Simulation summary

InBP2 (P3m1) was studied in r²SCAN, where its cell parameter a equals 3.646 angstrom, its unit cell dimension c equals 12.61 angstrom, its crystallographic density Dx equals 4.290 g/cm³ and its average nearest-neighbor distance equals 2.171 angstrom. Within r²SCAN+rVV10, PtSn2TaS8 (P2/m) is found to have a cell parameter a of 6.200 angstrom, a b-axis lattice constant of 3.586 angstrom, a unit cell dimension c of 11.60 angstrom, a crystallographic density Dx of 5.603 g/cm³, an average nearest-neighbor distance of 2.494 angstrom and an angle between the a and c axes of the conventional cell of 90.06 °. CaRhO6Br (P312) (+2.4% biaxial strain in the (0001) plane) was studied in HSE, where its cell parameter a equals 5.132 angstrom, its unit cell dimension c equals 4.927 angstrom, its crystallographic density Dx equals 4.712 g/cm³, its average nearest-neighbor distance equals 1.906 angstrom, its d_min(Ca–first shell) equals 2.391 angstrom and its distance from Ca to its farthest first-shell neighbor equals 2.391 angstrom. Within GGA-PBEsol, AlGaCo2Ir2Hf2 (P-4m2) (-1.6% biaxial strain in the (001) plane) is found to have a cell parameter a of 4.270 angstrom, a unit cell dimension c of 6.292 angstrom, a crystallographic density Dx of 13.84 g/cm³, an average nearest-neighbor distance of 2.646 angstrom, a d_min(Ir–first shell) of 2.640 angstrom and a distance from Ir to its farthest first-shell neighbor of 2.663 angstrom. Within r²SCAN, V6Ru7 (R-3m) (-0.75% uniaxial strain along [0001]) is found to have a cell parameter a of 4.776 angstrom, a unit cell dimension c of 26.44 angstrom, a crystallographic density Dx of 9.664 g/cm³, an average nearest-neighbor distance of 2.491 angstrom, a d_min(Ru–first shell) of 2.374 angstrom and a distance from Ru to its farthest first-shell neighbor of 3.005 angstrom. Within HSE, RhBiSe (P213) (at 6 GPa) is found to have a cell parameter a of 6.198 angstrom, a crystallographic density Dx of 10.90 g/cm³, an average nearest-neighbor distance of 2.546 angstrom, a d_min(Se–first shell) of 2.496 angstrom, a distance from Se to its farthest first-shell neighbor of 2.698 angstrom and a relative volume change of -4.441 %. When RhBiSe (P213) at ambient pressure is measured, a = 6.283 Å. When RhBiSe (pyrite type, P213) at ambient pressure is measured, the density is 10.47 g/cm³ (298 K, ordered, X-ray density). Within GGA-PBEsol, Ni2PtMnW2 (P4mm) is found to have a cell parameter a of 2.651 angstrom, a unit cell dimension c of 11.23 angstrom, a crystallographic density Dx of 15.46 g/cm³, an average nearest-neighbor distance of 2.609 angstrom, a d_min(Ni–first shell) of 2.592 angstrom and a distance from Ni to its farthest first-shell neighbor of 2.663 angstrom. HfZr2Rh3 (Immm) was studied in r²SCAN, where its cell parameter a equals 3.252 angstrom, its b-axis lattice constant equals 4.373 angstrom, its unit cell dimension c equals 15.06 angstrom, its crystallographic density Dx equals 10.39 g/cm³, its average nearest-neighbor distance equals 2.718 angstrom and its d_min(Hf–first shell) equals 2.699 angstrom. Within r²SCAN, Al3InSb3As (P3m1) (+1% biaxial strain in the (11-20) plane) is found to have a cell parameter a of 4.360 angstrom, a unit cell dimension c of 14.47 angstrom, a crystallographic density Dx of 4.470 g/cm³, an average nearest-neighbor distance of 2.631 angstrom, a d_min(Sb–first shell) of 2.668 angstrom and a distance from Sb to its farthest first-shell neighbor of 2.842 angstrom. Within HSE, zircon-type VScO4 (I41/amd) (-1.2% uniaxial strain along [001]) is found to have a cell parameter a of 6.813 angstrom, a unit cell dimension c of 6.035 angstrom, a crystallographic density Dx of 3.791 g/cm³, an average nearest-neighbor distance of 1.767 angstrom, a d_min(Sc–first shell) of 2.146 angstrom and a distance from Sc to its farthest first-shell neighbor of 2.339 angstrom. Experimentally, unstrained VScO4 (I41/amd) has a = 6.779, c = 6.132 Å (powder X-ray diffraction) and a density of 3600 kg/m³. rock salt HgTe (Fm-3m) (at 2 GPa) was studied in r²SCAN, where its cell parameter a equals 6.029 angstrom, its crystallographic density Dx equals 9.950 g/cm³, its average nearest-neighbor distance equals 3.014 angstrom, its d_min(Hg–first shell) equals 3.014 angstrom, its distance from Hg to its farthest first-shell neighbor equals 3.014 angstrom and its relative volume change equals -3.346 %. When HgTe (F-43m) at ambient pressure is measured, the density is 8.081 g/cm³ (single crystal, 290 K). Within r²SCAN, Ga2In5As2Sb5 (R3m) (at 2 GPa) is found to have a cell parameter a of 4.406 angstrom, a unit cell dimension c of 75.78 angstrom, a crystallographic density Dx of 5.757 g/cm³, an average nearest-neighbor distance of 2.652 angstrom, a d_min(In–first shell) of 2.613 angstrom and a distance from In to its farthest first-shell neighbor of 2.812 angstrom.